{"formula": "zinc(II) oxide", "case": "ε_[1-100] = +1%, uniaxial", "xc": "LDA", "remark": "without LO-TO splitting", "highest phonon wavenumber at q = 0 (without LO–TO splitting) [1/cm]": 550, "observed": "ZnO (P63mc): highest zone-centre phonon = 552 cm⁻¹ (the silent B1 mode, at 10 K, by inelastic neutron scattering, on a single crystal)"}
{"formula": "caesium hexafluorobromate", "sg": "R-3, no. 148", "xc": "vdW-DF-C09", "minimum optical phonon frequency ω_min at the Γ point (imaginary modes negative) [1/cm]": 79.05}
{"formula": "HfZrTiN3", "sg": "Imm2, no. 44", "xc": "vdW-DF-C09", "electronic density of states near the Fermi level (within about 0.2 eV) [states/eV per atom]": 0.377}
{"formula": "Cu2InAlO4", "sg": "P-3m1, no. 164", "case": "ε_[0001] = -1.5%, uniaxial", "xc": "PBE+D3(BJ)", "calculated bandgap energy [eV]": 0.68}
{"formula": "ordered Ge0.25Si0.75O2", "sg": "P3m1, no. 156", "xc": "PBEsol", "remark": "doubtful", "reciprocal of the direction-averaged inverse hole effective mass [m_e]": 1.742}
{"formula": "lanthanum platinum bismuthide", "sg": "F-43m, no. 216", "case": "in the unit cell of LuPtBi", "xc": "PET-OMat-S (machine-learned potential)", "remark": "without LO-TO splitting", "highest phonon wavenumber at q = 0 (without LO–TO splitting) [1/cm]": 163}
{"formula": "PtAuIn2Ge2", "sg": "R-3m, no. 166", "case": "ε_[11-20] = +1.6%, uniaxial", "xc": "SevenNet-l3i5 (machine-learned potential)", "strain energy E_s [meV/atom]": 0.599, "uniaxial tensile stress (negative in compression) [GPa]": 0.531}
{"formula": "RbVMnO6", "sg": "Imma, no. 74", "case": "+2.25% equibiaxial strain in (100)", "xc": "LDA", "calculated bandgap energy [eV]": 0.00}